DFT results

Q: What does r²SCAN give for GdZnGe (space group P63/mmc)?
A: The net magnetic moment is 0.00 μB per atom.

Q: What does r²SCAN give for Zr3Co3Ga (space group Cmcm)?
A: The density is 7.78 g/cm³, the energy above competing phases is 87 meV/atom, the cohesive energy is 5.19 eV/atom and the states at Fermi level is 0.68 per eV per atom.

Task: estimate the r²SCAN result for InTa2Se4 (space group P-6m2, no. 187).
Answer: plasma frequency along a 2.60 eV, plasma frequency along b 2.60 eV and plasma frequency along c 0.32 eV

Task: estimate the r²SCAN result for Y2RuGa4Si2 (space group I4/mmm, no. 139).
Answer: phonon-limited resistivity at 300 K along the best direction in r2SCAN 36.08 μΩ cm

Task: estimate the r²SCAN result for RhCuGa2 (space group Cmme, no. 67).
Answer: density 9.46 g/cm³, energy above competing phases -16 meV/atom, cohesive energy 4.22 eV/atom and states at Fermi level 0.11 per eV per atom

Task: estimate the r²SCAN result for Ta5W (space group C2/m, no. 12).
Answer: shear modulus 71 GPa and Young's modulus 193 GPa

As measured, Ba2GaGeN (P21/m) has a volume of 26.90 Å³/atom (diffraction).
Q: What does r²SCAN give for Ba2GaGeN (space group P21/m, no. 11)?
A: The volume is 28.2 Å³ per atom.

Task: estimate the perturbation theory (r²SCAN) result for WSeS (space group P-3m1, no. 164).
Answer: electronic permittivity, as AMSET was given it 11.1

Task: estimate the r²SCAN result for Sc2In (space group P63/mmc, no. 194).
Answer: formation energy -0.48 eV per atom

Task: estimate the r²SCAN result for the (100) surface of spinel ZnGa2O4 (space group Fd-3m).
Answer: surface energy 1.38 J/m²

Task: estimate the r²SCAN+U with independent particles and r²SCAN+U's gap, where absorption reaches 1 per μm result for SrV2O5 (space group Pmmn, no. 59) (remark: by direct transitions alone, 0.09 eV above the indirect gap).
Answer: photon energy at which absorption reaches 1 per μm 1.77 eV

Q: What does r²SCAN give for the (110) surface plane of YMoN3 (space group C2/c, no. 15) (remark: perhaps lowered by a distortion)?
A: The surface energy is 1.32 J/m².

Task: estimate the r²SCAN result for MgMn6O12 (space group Cc).
Answer: bulk modulus 126 GPa

Task: estimate the r²SCAN result for Fe3Co4 (space group I4/mmm, no. 139).
Answer: net magnetic moment 2.29 μB per atom

Task: estimate the HSE06 result for Ga2SiSe (space group I-42d, no. 122).
Answer: computed band gap 1.74 eV

Q: What does r²SCAN give for SrRh4Si3 (space group P4/mmm, no. 123)?
A: The net magnetic moment is 0.00 μB per atom.

Q: What does r²SCAN give for C15 Laves phase BaPt2?
A: The shear modulus is 41 GPa and the Young's modulus is 110 GPa.

Q: What does r²SCAN+rVV10 give for Ba2ZnP2 (space group Ibam, no. 72)?
A: The lattice thermal conductivity along a at 300 K by the Boltzmann equation in r2SCAN is 2.20 W/(m K), the lattice thermal conductivity along b at 300 K by the Boltzmann equation in r2SCAN is 1.72 W/(m K), the lattice thermal conductivity along c at 300 K by the Boltzmann equation in r2SCAN is 2.62 W/(m K), the free path beyond which half of the heat is carried at 300 K by the Boltzmann equation in r2SCAN is 37.2 nm, the mean lattice thermal conductivity with one isotope of each element at 300 K by the Boltzmann equation in r2SCAN is 2.19 W/(m K) and the share of the heat-carrying phonons' scattering that is by four-phonon collisions at 300 K by the Boltzmann equation in r2SCAN is 6.0 %.

Q: What does r²SCAN give for the (102) surface of LiCaP (space group Pnma)?
A: The surface energy is 0.91 J/m².

Task: estimate the r²SCAN result for the (110) surface of ThWB4 (space group Cmmm).
Answer: work function 3.89 eV

Task: estimate the HSEsol result for SrCeO3 (space group Pnma).
Answer: volume 15.4 Å³ per atom

Task: estimate the time-dependent r²SCAN result for Pt5AlSb (space group P4/mmm, no. 123).
Answer: main peak of electron energy loss by TDDFT 24.9 eV

Task: estimate the r²SCAN result for the (101) surface plane of Mn3Co4Si (space group I4/mmm, no. 139).
Answer: surface energy 2.68 J/m²

Task: estimate the r²SCAN result for the (110) surface plane of Tb3Ga8 (space group C2/m, no. 12).
Answer: work function 3.99 eV

Q: What does r²SCAN give for Cu2FeGeS4 (space group Pmn21, no. 31)?
A: The shear modulus is 33 GPa and the Young's modulus is 88 GPa.

Q: What does r²SCAN give for Ga2CrTe4 (space group P-3m1, no. 164)?
A: The bulk modulus is 23 GPa.

Q: What does r²SCAN give for YPdAu2 (space group P4/mmm, no. 123)?
A: The formation energy is -0.69 eV per atom.

Q: What does r²SCAN give for Co3Ge2Si (space group P1, no. 1)?
A: The bulk modulus is 196 GPa.

Q: What does r²SCAN with the coupling to phonons give for TiNbB4 (space group P6/mmm, no. 191)?
A: The Sommerfeld coefficient γ in r2SCAN, with any correction for spin-orbit coupling is 4.33 mJ/(mol K²).

Task: estimate the r²SCAN result for YAuGe (space group P63mc).
Answer: formation energy -0.92 eV per atom

Q: What does HSE06 give for In2AlP3 (space group I-4m2, no. 119)?
A: The lattice thermal conductivity along a at 300 K by the Boltzmann equation in HSE06 is 40.48 W/(m K), the lattice thermal conductivity along b at 300 K by the Boltzmann equation in HSE06 is 40.48 W/(m K), the lattice thermal conductivity along c at 300 K by the Boltzmann equation in HSE06 is 28.60 W/(m K), the free path beyond which half of the heat is carried at 300 K by the Boltzmann equation in HSE06 is 591.0 nm, the mean lattice thermal conductivity with one isotope of each element at 300 K by the Boltzmann equation in HSE06 is 36.62 W/(m K) and the share of the heat-carrying phonons' scattering that is by four-phonon collisions at 300 K by the Boltzmann equation in HSE06 is 10.3 %.

Task: estimate the r²SCAN result for r-TiAl2.
Answer: product of λ and the phonons' mean square energy in r2SCAN, with any correction for spin-orbit coupling 168 meV² and logarithmic mean energy of the phonons that couple 28.6 meV